V6Cr5In [Immm]
functional: GGA-PBEsol
average volume per atom: 12.7 Å³ per atom

Hf3Zr3Fe8In2 [No. 8]
functional: r²SCAN
average volume per atom: 15.2 Å³ per atom

Cs2MgCrH6 [No. 164]
functional: LDA
average volume per atom: 16.0 Å³ per atom

Bi3GaS3Se3 [Pm]
functional: rev-vdW-DF2
average volume per atom: 26.8 Å³ per atom

AgGaSTe [No. 24]
functional: PET-OMat-S (machine-learned potential)
average volume per atom: 26.6 Å³ per atom

Ca2LaInS4 [No. 10]
functional: r²SCAN0
average volume per atom: 25.6 Å³ per atom

RhIrPt2 [F222]
functional: r²SCAN
average volume per atom: 14.6 Å³ per atom

HfGaTl2 [No. 69]
functional: GGA-PBEsol
average volume per atom: 21.0 Å³ per atom

OsBiSe [No. 14]
functional: SevenNet-l3i5 (machine-learned potential)
average volume per atom: 21.8 Å³ per atom

CrN2 [P-6m2]
functional: GGA-PBEsol
average volume per atom: 7.7 Å³ per atom

VB3 [C2/m]
functional: PET-OMat-S (machine-learned potential)
average volume per atom: 7.8 Å³ per atom

Pt2SeS3 [No. 164]
functional: r²SCAN+D3(BJ)
average volume per atom: 19.2 Å³ per atom

La3ScO6 [No. 146]
functional: r²SCAN-L
remark: doubtful: the cell isn't fully relaxed
average volume per atom: 15.7 Å³ per atom

Ba7PbSi4O16 [No. 6]
functional: r²SCAN
average volume per atom: 15.8 Å³ per atom

Ta2Nb5 [R-3m]
functional: r²SCAN+SOC
average volume per atom: 18.0 Å³ per atom

YNpSb2 [No. 123]
functional: PET-OMat-S (machine-learned potential)
average volume per atom: 30.3 Å³ per atom

In3Al2GaAs3Sb3 [No. 157]
functional: HSE
average volume per atom: 28.6 Å³ per atom

K3NaH4S4 [No. 1]
functional: GGA-PBEsol
average volume per atom: 28.0 Å³ per atom

Be2GeSiAs2P2 [P1]
functional: OFR2
average volume per atom: 18.1 Å³ per atom

Ni4CuAl5 [No. 123]
functional: r²SCAN
average volume per atom: 11.9 Å³ per atom

Sn3AsTe2 [I4/mmm]
functional: r²SCAN
average volume per atom: 29.3 Å³ per atom

Cd3Se2Te [No. 9]
functional: GGA-PBEsol
average volume per atom: 30.0 Å³ per atom

HoTl3 [No. 221]
functional: GGA-PBEsol
average volume per atom: 25.9 Å³ per atom
expt.: volume 25.40 Å³/atom (diffraction)

Co2P2O7 [No. 14]
functional: r²SCAN
remark: not the ground state
average volume per atom: 10.7 Å³ per atom
expt.: volume 10.99 Å³/atom (173 K, diffraction)